First-principles data

1. TaC (tantalum monocarbide) (P3m1): r2SCAN D(E) averaged from about 0.4 eV below to about 0.4 eV above EF 0.370 states/eV per atom
2. Pt4S3Se5 (P3m1), P3m1 order with 25% unlike pairs: LDA D(E) averaged from about 0.4 eV below to about 0.4 eV above EF 0.226 states/eV per atom
3. GaAl3Ta2Sc2Si4 (C2), -3% biaxial strain in the (001) plane, other dimensions held: r2SCAN D(E) averaged from about 0.4 eV below to about 0.4 eV above EF 0.578 states/eV per atom
4. Sn6As3I2Cl (C2/m), at 0.5 GPa: optB88-vdW D(E) averaged from about 0.4 eV below to about 0.4 eV above EF 0.131 states/eV per atom
5. tantalum niobium carbide (TaNbC2) (R-3m): RPBE D(E) averaged from about 0.4 eV below to about 0.4 eV above EF 0.320 states/eV per atom
6. titanium molybdenum rhenium sulfide (TiMo2ReS8) (Pmm2), +0.5% biaxial strain in the (010) plane: GFN1-xTB (tight binding) D(E) averaged from about 0.4 eV below to about 0.4 eV above EF 0.579 states/eV per atom
7. WGeSi (Cm), -4.5% uniaxial strain along [010]: r2SCAN D(E) averaged from about 0.4 eV below to about 0.4 eV above EF 0.189 states/eV per atom, strain energy 35.14 meV/atom, uniaxial stress (+ tensile, − compressive) -17.28 GPa
8. Si5C7 (Amm2), at 2 GPa: LDA (remark: doubtful) D(E) averaged from about 0.4 eV below to about 0.4 eV above EF 0.185 states/eV per atom
9. tantalum niobium selenide (TaNb3Se8) (P2/m): PBEsol D(E) averaged from about 0.4 eV below to about 0.4 eV above EF 0.643 states/eV per atom
10. Tl2Ag2AsCl (Pmn21), -2% uniaxial strain along [001]: RPBE D(E) averaged from about 0.4 eV below to about 0.4 eV above EF 0.127 states/eV per atom
11. Ni7CoSi3Ge (Pm): RPBE D(E) averaged from about 0.4 eV below to about 0.4 eV above EF 0.446 states/eV per atom
12. zirconium aluminum carbide (Zr2Al3C4) (P63/mmc), -2% uniaxial strain along [11-20]: PBE D(E) averaged from about 0.4 eV below to about 0.4 eV above EF 0.111 states/eV per atom, strain energy 5.679 meV/atom, uniaxial stress (+ tensile, − compressive) -7.465 GPa
13. As2ScB3N6 (P3m1), on the lattice of As2AlB3N6: PBE+D3(BJ) D(E) averaged from about 0.4 eV below to about 0.4 eV above EF 0.244 states/eV per atom
14. niobium zirconium nitride (Nb2ZrN3) (P2/m): r2SCAN D(E) averaged from about 0.4 eV below to about 0.4 eV above EF 0.411 states/eV per atom
15. zirconium titanium germanide (ZrTiGe2) (Pmma), +2% biaxial strain in the (001) plane: PBEsol D(E) averaged from about 0.4 eV below to about 0.4 eV above EF 0.572 states/eV per atom, strain energy 7.534 meV/atom, average in-plane normal stress (+ tensile, − compressive) 3.147 GPa
16. hafnium zirconium nitride (Hf5ZrN6) (P2/m): PBEsol D(E) averaged from about 0.4 eV below to about 0.4 eV above EF 0.282 states/eV per atom
17. Ag-Cu-Sn compound Ag2CuSn (P3m1): PBEsol (remark: doubtful) D(E) averaged from about 0.4 eV below to about 0.4 eV above EF 0.347 states/eV per atom
18. Be-Ni-Ag-Al compound Be2NiAgAl2 (Pm), at 12 GPa: PBE D(E) averaged from about 0.4 eV below to about 0.4 eV above EF 0.295 states/eV per atom
19. vanadium manganese oxide (VMn3O8) (R-3m), +2.25% uniaxial strain along [11-20], other dimensions held: LDA D(E) averaged from about 0.4 eV below to about 0.4 eV above EF 0.350 states/eV per atom, largest single-site spin moment (m_max) 2.751 Bohr magnetons
20. HFeS2 (Cmcm): r2SCAN (remark: doubtful) D(E) averaged from about 0.4 eV below to about 0.4 eV above EF 0.602 states/eV per atom
21. C14 Laves phase Fe2Ti (P63/mmc): WC D(E) averaged from about 0.4 eV below to about 0.4 eV above EF 1.260 states/eV per atom, spin polarization near the Fermi level -9.02 %, largest single-site spin moment (m_max) 0.766 Bohr magnetons [measured: ordered moment 1.4 μB (for Fe, the largest, on the 6h site, at 4 K)]
22. CrS2 (chromium disulfide) (Fd-3m), started as R-3m: r2SCAN D(E) averaged from about 0.4 eV below to about 0.4 eV above EF 0.536 states/eV per atom, spin polarization near the Fermi level 69.06 %, largest single-site spin moment (m_max) 2.553 Bohr magnetons
23. Nb3AsP2 (Cm): r2SCAN (remark: doubtful: the average over energy may be far from the value at the Fermi level itself, and can even change the other way) D(E) averaged from about 0.4 eV below to about 0.4 eV above EF 0.253 states/eV per atom
24. CoSi2 (Cmce): PW91 D(E) averaged from about 0.4 eV below to about 0.4 eV above EF 0.295 states/eV per atom
25. Ag-Cu-Ni-Sn compound Ag3CuNi2Sn2 (Pm), +2% biaxial strain in the (001) plane: PBEsol D(E) averaged from about 0.4 eV below to about 0.4 eV above EF 0.433 states/eV per atom, strain energy 5.258 meV/atom, average in-plane normal stress (+ tensile, − compressive) 2.574 GPa
26. ThB2C (R-3m): r2SCAN D(E) averaged from about 0.4 eV below to about 0.4 eV above EF 0.228 states/eV per atom
27. sodium carbide (NaC8) (Fddd): RPBE (remark: doubtful) D(E) averaged from about 0.4 eV below to about 0.4 eV above EF 0.179 states/eV per atom
28. Hf2WMo3N6 (P3m1), -2.25% biaxial strain in the (0001) plane: SCAN D(E) averaged from about 0.4 eV below to about 0.4 eV above EF 0.319 states/eV per atom
29. B3Al3N5P (P3m1): LDA D(E) averaged from about 0.4 eV below to about 0.4 eV above EF 0.066 states/eV per atom
30. molybdenum chromium oxide (MoCrO4) (Cmm2): r2SCAN D(E) averaged from about 0.4 eV below to about 0.4 eV above EF 0.159 states/eV per atom, largest single-site spin moment (m_max) 2.707 Bohr magnetons
31. scandium cobalt germanide (Sc3Co2Ge3) (Cmcm), +1% biaxial strain in the (001) plane: r2SCAN D(E) averaged from about 0.4 eV below to about 0.4 eV above EF 0.611 states/eV per atom, strain energy 2.094 meV/atom, average in-plane normal stress (+ tensile, − compressive) 2.223 GPa
32. titanium silver sulfide (Ti3AgS3) (P63/mmc): PBE D(E) averaged from about 0.4 eV below to about 0.4 eV above EF 0.877 states/eV per atom